We ran r²SCAN+D3(BJ) on Ag₃CuIn₈ in No. 21 (remark: doubtful: it includes the strain energy of another functional's geometry) and found that its formation energy is -0.04 eV per atom.
When Hf₂NiCu in No. 38 (+1.6% biaxial strain in the (010) plane, other dimensions held) is calculated with DFT (PBE) (remark: doubtful: the average over energy may be far from the value at the Fermi level itself, and can even change the other way), the density of states within about 0.2 eV of the Fermi level is 0.994 states/eV per atom.
We ran DFT (PBEsol) on ordered Mg₀.₅Zn₀.₅O in No. 115 and found that its volume is 11.8 Å³ per atom.
We ran PW91 on HfZrSnO₆ in No. 156 and found that its mean electron effective mass is 0.70 electron masses.
We ran DFT (PBEsol) on FeCoO2 in P2/m (-2.25% biaxial strain in the (100) plane) and found that its lattice constant a is 3.192 Å, its lattice constant b is 2.726 Å, its lattice constant c is 4.087 Å, its density is 6.923 g/cm³, its mean distance to the nearest neighbour is 2.044 Å and its shortest distance from Co to its first shell of neighbours is 2.044 Å.
When NaRhO2 (R-3m) is measured, a = 3.097, c = 15.527 Å (diffraction). When O3-NaRhO₂ in No. 166 is calculated with DFT (PBEsol), the lattice constant a is 3.122 Å, the lattice constant c is 15.23 Å, the density is 6.119 g/cm³, the mean distance to the nearest neighbour is 2.138 Å, the shortest distance from Na to its first shell of neighbours is 2.372 Å and the longest distance from Na to its first shell of neighbours is 2.372 Å.
We ran DFT (PBE) on Rb₄PtNiH₄ in No. 123 and found that its calculated band gap is 0.23 eV.
When beta-LiGaO₂ (-0.5% biaxial strain in the (010) plane) is calculated with DFT (PBE), the longest distance from Li to its first shell of neighbours is 2.004 Å and the strain normal to the (010) plane is 0.425 %.
We ran PET-OMAD-S (machine-learned potential) on ordered Ta₀.₅Nb₀.₅N in No. 156 and found that its shear modulus (Hill average) is 118.9 GPa, its Young's modulus (Hill average) is 314.9 GPa, its elastic constant C11 is 423.8 GPa, its elastic constant C12 is 165.2 GPa, its elastic constant C13 is 282.1 GPa and its elastic constant C33 is 418.2 GPa.
When La2FeAlO6 in P4/mmm is calculated with LDA+U (remark: doubtful), the largest spin moment on one atom is 4.070 μB.
We ran TPSS on a free-standing 2D crystal of BiAsSe₂Te (remark: doubtful) and found that its hole mass (harmonic mean over directions) is 0.683 m_e.
When PbZrO₃ in No. 38 (-1.6% biaxial strain in the (001) plane) is calculated with DFT (r2SCAN), the hole mass (harmonic mean over directions) is 0.592 m_e and the mean in-plane stress, positive in tension is -4.503 GPa.
As measured, Hf (P63/mmc) has a volume of 22.38 Å³/atom (diffraction). We ran PET-OMAD-S (machine-learned potential) on hcp Hf and found that its volume is 21.7 Å³ per atom.
We ran DFT (PBEsol) on Ta3NbO10 in Amm2 (+0.5% uniaxial strain along [100]) and found that its volume is 17.3 Å³ per atom.
We ran vdW-DF-cx on KLiTaNbO₆ in No. 146 (remark: doubtful) and found that its hole mass (harmonic mean over directions) is 2.845 m_e.
We ran PW91 on PdAg₇ in No. 25 (remark: doubtful: it includes the strain energy of another functional's geometry) and found that its formation energy is 0.01 eV per atom.
Experimentally, Ag3Sb (Pmm2) has a volume of 18.93 Å³/atom (diffraction). When Ag₃Sb in No. 25 is calculated with DFT (r2SCAN), the volume is 19.7 Å³ per atom.
We ran DFT (PBEsol) on MnFeNi2 in Imm2 and found that its density of states within about 0.4 eV of the Fermi level is 1.369 states/eV per atom and its largest spin moment on one atom is 2.273 μB.
When RbGaOSe in Pmm2 (on the lattice of KGaOSe) is calculated with PW91, the density of states within about 0.2 eV of the Fermi level is 0.168 states/eV per atom and the mean Fermi velocity is 3.868 10⁵ m/s.
When CoAuTe4 in P21/c is calculated with DFT (r2SCAN), the density of states within about 0.4 eV of the Fermi level is 0.459 states/eV per atom.
We ran vdW-DF-cx on Cu₃Ni₂ in No. 123 and found that its formation energy is 0.04 eV per atom.
When SnSi3 in R3m (+3% uniaxial strain along [0001]) is calculated with DFT (PBE) (remark: doubtful: the gap is so narrow that the bands may be crossed or inverted), the calculated smallest direct gap is 0.320 eV.
We ran rev-vdW-DF2 on WVSe3Te in P3m1 and found that its volume is 21.5 Å³ per atom.
We ran DFT (PBE) on InGaS₃ in No. 161 (+0.8% biaxial strain in the (0001) plane) and found that its volume is 21.0 Å³ per atom.
We ran SCAN on Hf2MoSi6 in I4/mmm (on the lattice of W2MoSi6) and found that its density of states within about 0.2 eV of the Fermi level is 0.474 states/eV per atom.
As measured, unstrained SrTe (Fm-3m) has a smallest direct gap of 3.6 eV (optical spectroscopy). When B1 SrTe (+0.8% biaxial strain in the (001) plane) is calculated with PBEsol+SOC, the calculated smallest direct gap is 2.103 eV.
When AlSiGeTaO₈ in No. 119 is calculated with DFT (r2SCAN), the mean electron effective mass is 1.10 electron masses.
When HfPdGe in No. 129 is calculated with DFT (r2SCAN), the density of states within about 0.2 eV of the Fermi level is 0.683 states/eV per atom.
When LiAg₂ in No. 189 (-3.6% uniaxial strain along [1-100]) is calculated with DFT (PBE), the lattice constant a is 7.585 Å, the lattice constant c is 2.901 Å, the density is 7.489 g/cm³, the mean distance to the nearest neighbour is 2.679 Å, the shortest distance from Ag to its first shell of neighbours is 2.636 Å and the longest distance from Ag to its first shell of neighbours is 2.994 Å.
When Zr₃GeO₈ in No. 47 (on the lattice of Sn3GeO8) is calculated with HSE06@PBE, the calculated band gap is 3.44 eV.
We ran hybrid DFT (HSE06) on CaHgGeSe₃ in No. 174 and found that its calculated band gap is 1.17 eV.
As measured, YPb3 (Pm-3m) has a volume of 27.89 Å³/atom (diffraction). When YPb3 in Pm-3m is calculated with DFT (r2SCAN), the volume is 28.7 Å³ per atom.